DFT results

Within DFT-LDA, NbMoS4 (P-3m1) (using the NbMoSe4 cell parameters) is found to have a density of states within about 0.4 eV of the Fermi energy of 0.391 states/eV per atom.
WPt6Sn (P4/mmm) was studied in HSE06 hybrid DFT, where its lowest optical-branch frequency at the BZ center (negative for an imaginary mode) equals 54.94 cm-1.
Ga3Al5N8 (Pm) (Pm-ordered, unlike-pair fraction 58%) was studied in DFT (PBEsol), where its theoretical direct band gap equals 3.240 eV.
Pd2CdAuZn (Cmcm) was studied in vdW-DF-C09, where its density of states within about 0.2 eV of the Fermi energy equals 0.276 states/eV per atom.
Ti5CrMn6 (Immm) (P = 7.5 GPa) was studied in DFT (PBEsol), where its density of states within about 0.4 eV of the Fermi energy equals 0.887 states/eV per atom.
Sc2In3AlN6 (P3m1) (+3.6% biaxial strain in the (0001) plane, other dimensions held) was studied in DD-r2SCANH, where its theoretical direct band gap equals 2.223 eV.
B2 CoGa (-0.75% equibiaxial strain in (111)) was studied in AM05, where its V/N equals 11 A^3/atom. When unstrained CoGa (Pm-3m) is measured, the volume is 11.92 Å³/atom (diffraction).
Within r2SCAN+SOC, Mg3Cd4Se7 (R3m) (using the Mg3Zn4Se7 cell parameters) is found to have an effective mass of electrons of 0.18 m₀.
Within HSE12s, Sc8ZrN6 (R-3) (P = 3 GPa) is found to have a density of states within about 0.4 eV of the Fermi energy of 0.287 states/eV per atom.
CoOBr (Pmmn) was studied in rVV10, where its theoretical band gap Eg equals 0.0 eV.
UAu2 (P6/mmm) was studied in HSE06 hybrid DFT (remark: not the ground state; doubtful: it relaxed to a cell whose proportions differ from the given one's by over 8%), where its density of states within about 0.2 eV of the Fermi energy equals 0.445 states/eV per atom, its spin polarization near the Fermi level equals -5.99 % and its largest atomic spin magnetic moment equals 2.208 μ_B. In the lab, it shows an ordered moment of 1 μB (for U, 2 K, magnetometry and neutron diffraction).
Within DFT (PBEsol), InCuO (Cmme) is found to have a V/N of 17 A^3/atom.